First-principles data

NbO2 [I41/amd], -3% biaxial strain in the (001) plane | PBEsol | atomic volume: 11.1 A^3/atom; vs measured: unstrained NbO2 (I41/a): volume = 11.69 Å³/atom (diffraction)
Sc3CrN4 [P2/c] | PET-OMat-S (machine-learned potential) (remark: not the ground state) | formation enthalpy: -1.60 eV atom⁻¹
CsLi₂Cl₃ [P4̄m2, no. 115] | PBEsol | formation enthalpy: -1.90 eV atom⁻¹
Hf₂PtNiSi₂ [R3m, no. 160], at the lattice parameters of Ti₂PtNiSi₂ | r2SCAN | computed direct gap E_g,dir: 1.517 eV